{"formula": "Zr₅NbC₆", "sg": "C2/m", "case": "substitutional Si impurity at the C site (site 2 of 2), substituted fraction x = 1/18", "xc": "r2SCAN+D3(BJ)", "substitutional energy [eV]": 2.84}
{"formula": "ZnSnF6", "sg": "R-3", "case": "Ga substituting for Sn, 1 in 4", "xc": "r²SCAN", "computed largest energy gap near the Fermi level [eV]": 4.657, "computed energy separation between the highest filled and lowest empty states [eV]": 0.000}
{"formula": "Ba₂InSbO₆", "sg": "Fm3̄m", "case": "substitutional Hg impurity at the In site, substituted fraction x = 1/4", "xc": "HSE", "remark": "doubtful", "computed largest energy gap near the Fermi level [eV]": 1.825, "total magnetic moment per cell [μB]": 0.250, "maximum site-projected spin moment [μB]": 0.044}
{"formula": "D03 Fe3Ga", "sg": "Fm-3m", "xc": "GGA-PBEsol", "length of lattice vector a [Å]": 5.666, "experiment": "a = 5.812 Å"}
{"formula": "Ba3FeSb2O6", "sg": "P-3m1", "case": "(10-10) surface, 10.0 Å film", "xc": "r²SCAN", "remark": "not the ground state", "E_surf [J/m^2]": 0.45}
{"formula": "Ag₄Cd₂SnGeS₈", "sg": "Pm", "xc": "r²SCAN", "volume [Å3/atom]": 23.8}
{"formula": "Pb₇S₃Se₄", "sg": "Cm", "case": "neutral Pb self-interstitial, 42 atoms/cell", "xc": "r²SCAN", "maximum atomic displacement in the host lattice [Å]": 1.452}
{"formula": "yttrium fluoride", "sg": "P3̄c1", "case": "(0001) surface, 10.4 Å thick", "xc": "r2SCAN+SOC", "IP [eV]": 9.23}
{"formula": "Al₆C₃N₂", "sg": "R3̄m", "case": "substitutional Ir impurity at the Al site (next to 1 N), substituted fraction x = 1/24", "xc": "vdW-DF-cx", "remark": "doubtful: the moment doesn't fit the electron count, so bands are partly filled on this k-mesh", "total magnetic moment per cell [μB]": 0.639, "maximum site-projected spin moment [μB]": 0.243}
{"formula": "Hf₂Ta₃Nb₃C₈", "sg": "C2/m", "case": "substitutional Mn impurity at the Hf site, substituted fraction x = 1/4", "xc": "r²SCAN", "length of lattice vector a [Å]": 11.00, "lattice parameter b [Å]": 6.347, "unit-cell parameter c [Å]": 6.375, "average distance from the impurity site to the 6 nearest atoms [Å]": 2.236, "lattice volume change on a per-atom basis [%]": -0.996}
{"formula": "Al₆As₅Sb", "sg": "Pmm2", "case": "substitutional Si impurity at the Al site (site 1 of 4), substituted fraction x = 1/12", "xc": "PET-OMat-S (machine-learned potential)", "substitutional energy [eV]": 1.32}
{"formula": "Pb2CdSeTe2", "sg": "Imm2", "case": "(010) surface, 6.2 Å film", "xc": "r2SCAN+SOC", "computed direct band gap [eV]": 0.810}
{"formula": "HfZr₄N", "sg": "P1̄", "case": "(110) surface, 7.4 Å thick", "xc": "HSE", "work function [eV]": 3.57}
{"formula": "Ti₂InN", "sg": "R3m", "case": "(112̄0) surface, 6.1 Å thick", "xc": "HISS", "work function [eV]": 3.51}
{"formula": "NiGe₄", "sg": "P4/nbm", "case": "(101) surface, 5.7 Å thick", "xc": "N12", "work function [eV]": 4.13}
{"formula": "Sr₄SbP₂", "sg": "I4̄2d", "case": "substitutional In impurity at the Sb site, substituted fraction x = 1/4", "xc": "r²SCAN", "length of lattice vector a [Å]": 9.608, "unit-cell parameter c [Å]": 9.443, "average distance from the impurity site to the 8 nearest atoms [Å]": 3.549, "lattice volume change on a per-atom basis [%]": 0.800}
{"formula": "Ag₂Sn", "sg": "I4/mmm", "case": "(100) surface, 9.1 Å thick", "xc": "HSE", "computed VBM–CBM gap [eV]": 0.00}
{"formula": "gamma-indium monoselenide", "sg": "R3m", "case": "2D form, 2 layers thick", "xc": "HSE06@PBE", "computed VBM–CBM gap [eV]": 1.71, "experiment": "InSe (layered, R3m): optical gap = 1.73 eV (few layers, 3 layers, 8 K, photoluminescence)"}
{"formula": "NbMnPd₁₄", "sg": "P4/mmm", "case": "neutral Pd vacancy (site 2 of 5), 32 atoms/cell", "xc": "GGA-PBEsol", "electronic DOS in a window of about ±0.4 eV centered on the Fermi energy [states/eV per atom]": 1.073, "spin polarization P close to the Fermi level [%]": 0.47, "total magnetic moment per cell [μB]": 8.752, "maximum site-projected spin moment [μB]": 3.839}
{"formula": "BaLaPd₂Ga₂", "sg": "P3̄m1", "case": "(112̄0) surface, 4.5 Å thick", "xc": "GGA-PBEsol", "⟨d_NN⟩ [Å]": 2.719, "z_max − z_min of the slab's atomic positions [Å]": 3.144, "shortest nearest-neighbor distance [Å]": 2.547}
{"formula": "iron monoboride", "sg": "Cmcm", "xc": "LDA+SOC", "net magnetic moment μ [μ_B/atom]": 0.50, "experiment": "FeB (Pnma): net moment = 0.55 μB/atom (from magnetic isotherms, on a polycrystal)"}
{"formula": "Ga₂TeS", "case": "neutral Ga vacancy (next to 1 Ga and 3 S) in a sheet, 48 atoms/cell", "xc": "r²SCAN", "thickness between the outermost atoms [Å]": 4.790, "mean outward displacement of first-shell atoms from the defect site [Å]": 0.298, "maximum atomic displacement in the host lattice [Å]": 0.710}
{"formula": "KGeF3", "sg": "P21/m", "case": "(100) surface, 13.5 Å film", "xc": "sX-LDA", "computed direct band gap [eV]": 4.447}
{"formula": "BaSr₂Sc₂O₆", "sg": "I4/mmm", "case": "neutral Sr self-interstitial, 33 atoms per supercell, pure elements as reference", "xc": "r²SCAN", "defect formation enthalpy ΔH_f [eV]": 4.84}
{"formula": "ThNAt", "sg": "P4/nmm", "case": "neutral Th vacancy, 24 atoms/cell", "xc": "HSE06+D3(BJ)", "computed largest energy gap near the Fermi level [eV]": 2.256, "computed energy separation between the highest filled and lowest empty states [eV]": 0.000, "total magnetic moment per cell [μB]": 4, "maximum site-projected spin moment [μB]": 0.576}
{"formula": "Ca₃NbN₃", "sg": "Cmcm", "case": "neutral Ca vacancy (4-fold site), 28 atoms per supercell, pure elements as reference", "xc": "GGA-PBEsol", "defect formation enthalpy ΔH_f [eV]": 4.17}
{"formula": "barium titanate", "sg": "C2/c", "case": "(001) surface, 11.9 Å thick", "xc": "r2SCAN+D3(BJ)-ATM", "electron affinity χ [eV]": 1.37, "experiment": "BaTiO3 (P4mm): electron affinity = 3.82 eV"}
{"formula": "CaAlSi", "sg": "I4₁md", "xc": "GGA-PBEsol", "electronic DOS in a window of about ±0.4 eV centered on the Fermi energy [states/eV per atom]": 0.374}
{"formula": "In₂Ga₃Al₃P₈", "sg": "Pm", "case": "neutral antisite Ga on the In sublattice (site 1 of 2), 32 atoms per supercell, pure elements as reference", "xc": "r²SCAN", "defect formation enthalpy ΔH_f [eV]": -0.33}
{"formula": "KSr2RuO5", "sg": "Immm", "case": "(100) surface, 7.7 Å film", "xc": "HISS", "remark": "not the ground state; doubtful: this k-mesh is coarse for a metal", "electron affinity χ [eV]": 1.77}
{"formula": "ZrSnS₂Se₂", "sg": "P3̄m1", "case": "substitutional Al impurity at the Sn site, substituted fraction x = 1/4", "xc": "PET-OMat-S+D3(BJ) (machine-learned potential)", "substitutional energy [eV]": -0.74}
{"formula": "Nb6RhAu", "sg": "Pm-3", "xc": "r²SCAN", "length of lattice vector a [Å]": 5.181}